DFT (r2SCAN) predicts that Sn2ZnCdO6 (No. 146) has an average volume per atom of 12 A^3/atom.

DFT (r2SCAN) gives TaScCN (No. 129) an average volume per atom of 11 A^3/atom.

DFT (r2SCAN) gives SnCa4As4 (No. 114) an average volume per atom of 28 A^3/atom.

DFT (r2SCAN) gives Ni3Sn2 (Pnma) an average volume per atom of 15 A^3/atom.

DFT (r2SCAN) predicts that α-PbO2-type MgF2 has an average volume per atom of 11 A^3/atom. Measurements on MgF2 (P42/mnm) find a volume of 10.73 Å³/atom (diffraction).

DFT (r2SCAN) gives AlP (No. 220) an average volume per atom of 20 A^3/atom.

r2SCANh gives Mg15BAsS15 (R3m) an average volume per atom of 22 A^3/atom.

DFT (r2SCAN) gives AlLuO3 (No. 194) an average volume per atom of 11 A^3/atom.

DFT (r2SCAN) gives CoMoB4 (No. 51) an average volume per atom of 9 A^3/atom.

HSE06+D3 predicts that BiInF8 (I4/m) has an average volume per atom of 23 A^3/atom.

DFT (r2SCAN) gives TaLaO4 (No. 15) an average volume per atom of 14 A^3/atom. As measured, TaLaO4 (Cmc21) has a volume of 13.72 Å³/atom (diffraction).

DFT (r2SCAN) gives AuAgPd (No. 44) an average volume per atom of 16 A^3/atom.

HSEsol gives BeCu2GeTe4 (No. 82) an average volume per atom of 25 A^3/atom.

DFT (r2SCAN) gives Cu17Te3S10 (No. 5) an average volume per atom of 17 A^3/atom.

DFT (r2SCAN) gives Ta24Tl3S16 (No. 2) an average volume per atom of 20 A^3/atom.

DFT (r2SCAN) predicts that Ga17Co15 (No. 139) has an average volume per atom of 12 A^3/atom.

DFT (r2SCAN) predicts that ScCoGa (Pnma) has an average volume per atom of 15 A^3/atom.

r2SCANh predicts that PtCa7Ge16O40 (No. 6) has an average volume per atom of 11 A^3/atom.

r2SCAN+U predicts that V3CeCa3NaO13 (No. 1) has an average volume per atom of 13 A^3/atom.

r2SCAN+D4 predicts that TiHf2Te2 (No. 139) has an average volume per atom of 25 A^3/atom.

DFT (r2SCAN) gives SnGa3Pd4 (No. 4) an average volume per atom of 16 A^3/atom.

DFT (r2SCAN) gives ZnCd3Ti11Mg6CsB30 (No. 156) an average volume per atom of 11 A^3/atom.

hybrid DFT (HSE06) predicts that KCuNpS3 (Cmcm) has an average volume per atom of 24 A^3/atom. In experiments on it, the volume is 23.42 Å³/atom (296 K, diffraction).

HSE06+D3 gives famatinite-type In0.25Ga0.75P an average volume per atom of 21 A^3/atom.